Simulation summary

compound, space group, case, method, remark, result, measured
PdCoFeV, "Pmmm, #47", -, LDA, doubtful, net magnetization 0.45 μB per atom, -
PbInTi4N2, "P-6m2, #187", -, r2SCAN, -, length of lattice vector a 3.168 Å; unit-cell edge length c 13.69 Å; density ρ 7.555 g/cm3; average nearest-neighbor distance 2.328 Å; minimum first-shell distance around N 2.102 Å; distance from N to its farthest first-shell neighbor 2.104 Å, -
RhAg3Cu4, P2/m, -, HSE06, doubtful: it includes the strain energy of another functional's geometry, E_f 0.16 eV atom⁻¹, -
Cu2ZnO4, Fd-3m, -, SevenNet-l3i5 (machine-learned potential), -, mean atomic volume 10.6 Å^3/atom, -
GeIBr2, "C2/m, #12", -, TASK, doubtful, effective mass of electrons 2.80 m_e, -
AlY3Te6, "R-3, #148", -, MACE-MPA-0 (machine-learned potential), -, single-crystal elastic constant C44 17.57 GPa; Poisson's ratio (Voigt–Reuss–Hill average) 0.273; polycrystalline longitudinal sound velocity 3.295 km s⁻¹; v_t (polycrystal) 1.842 km s⁻¹; Debye temperature from elastic constants 189.8 K, -
Ni2ZrSi5, "I4/mmm, #139", -, MACE-MPA-0 (machine-learned potential), -, single-crystal elastic constant C44 25.33 GPa; Poisson's ratio (Voigt–Reuss–Hill average) 0.336; polycrystalline longitudinal sound velocity 5.594 km s⁻¹; v_t (polycrystal) 2.782 km s⁻¹; Debye temperature from elastic constants 389.5 K, -
ZnCa, "Cmcm, #63", -, optB88-vdW, -, E_f -0.30 eV atom⁻¹, -
Ir2CoZn, C2/m, spins 120° spiral, PBEsol, -, average nearest-neighbor distance 2.569 Å, -
HgPb5S6, "C2/m, #12", +0.8% biaxial strain in the (001) plane, r2SCAN, -, effective mass of electrons 0.22 m_e, -
Bi3AgS5, "C2/m, #12", -, PET-MAD-S 1.6 (machine-learned potential), -, mean atomic volume 25.2 Å^3/atom, "volume = 24.56 Å³/atom (293 K, diffraction)"
Al4Ni2MoTi, "Pmm2, #25", -, r2SCAN-L, -, mean atomic volume 13.8 Å^3/atom, -
GaNb2, "I4/mmm, #139", -, OFR2, -, DOS near E_F (about ±0.2 eV) 0.978 states/eV per atom; mean magnitude of the group velocity on the Fermi surface 2.648 10⁵ m/s, -
TaTiZr4N6, "Amm2, #38", -, PBEsol+DMFT, -, calculated VBM–CBM gap 0.00 eV, -
LiErS2, R-3m, -, PBEsol, -, calculated VBM–CBM gap 0.00 eV, -
C6H16Al2Cl4N2, P-1, -, r2SCAN+D3(BJ), -, hole conductivity effective mass (directional harmonic mean) 2.953 m_e, -